DFT results

Formula  Symmetry  Case  lab value  Method  Remark  Result
Li3Zn  Fm-3m  on the lattice of Li3Au  -  PET-MAD-S 1.6 (machine-learned potential)  -  bulk modulus 28 GPa
purple plague (AuAl2)  Fm-3m  -  formation enthalpy -30.2 kcal/mol (298 K)  WC  -  energy of formation -0.5 eV/atom
Ag2PtH4  I4/mmm  -  -  r²SCAN  doubtful: it includes the strain energy of another functional's geometry  energy of formation 0.1 eV/atom
Ca2LaO6Ru  R-3  -  -  GGA-PBEsol  not the ground state  lowest optical phonon at the zone centre (negative if imaginary) 129.1 cm⁻¹
AsB4P2Sb  Cm  -  -  r²SCAN  -  lowest optical phonon at the zone centre (negative if imaginary) 141.6 cm⁻¹
GaSc3O6  R3  -2% biaxial strain in the (0001) plane  -  rev-vdW-DF2  -  calculated smallest direct gap 4.446 eV
CrPtTe4  P2/m  -  -  GGA-PBE  -  density of states within about 0.2 eV of the Fermi level 0.366 states/eV per atom; spin polarisation near the Fermi level 12.92 %; largest spin moment on one atom 3.357 μB
CrPC  R-3m  at 1 GPa  -  rev-vdW-DF2  -  lattice constant a 2.629 Å; lattice constant c 32.32 Å; density 4.892 g/cm³; mean distance to the nearest neighbour 2.059 Å; shortest distance from C to its first shell of neighbours 1.579 Å; longest distance from C to its first shell of neighbours 1.579 Å
cubic perovskite lanthanum aluminate  -  -4.5% uniaxial strain along [111]  -  SevenNet-l3i5 (machine-learned potential)  -  lowest optical phonon at the zone centre (negative if imaginary) 117.5 cm⁻¹
Si3Ge2Sn  P3m1  -  -  PET-MAD-S 1.6 (machine-learned potential)  -  volume 23 Å³/atom
AgCl  P63mc  -  AgCl (Fm-3m): volume 21.33 Å³/atom (diffraction)  WC  -  volume 26 Å³/atom
A-type yttrium oxide  P-3m1  -  Y2O3 (Ia-3): Poisson's ratio 0.3 (polycrystal, 99.99% dense, ultrasonic pulse-echo), longitudinal speed of sound 6.931 km/s (polycrystal, 99.7% dense, ultrasonic); Y2O3 (cubic, Ia-3): transverse speed of sound 3.609 km/s (polycrystal, 298 K, resonance), Debye temperature 465 K (single crystal)  GGA-PBEsol  -  elastic constant C33 182.3 GPa; elastic constant C44 87.57 GPa; Poisson's ratio (Hill average) 0.347; longitudinal speed of sound in a polycrystal 6.234 km/s; transverse speed of sound in a polycrystal 3.014 km/s; elastic Debye temperature 426.2 K
AgMo  Pm-3m  -  -  r²SCAN  -  volume 16 Å³/atom
AsCr2  P4/nmm  +1% biaxial strain in the (001) plane  -  GGA-PBE  doubtful  net moment 0.0 μB/atom
AlGaO3  R3  +2.25% biaxial strain in the (0001) plane  -  GGA-PBE  -  volume 10 Å³/atom
WMo6C7  P-6m2  -0.8% biaxial strain in the (11-20) plane  -  MACE-MPA-0 (machine-learned potential)  -  energy relative to the unstrained cell 3.012 meV/atom; mean in-plane stress, positive in tension -5.918 GPa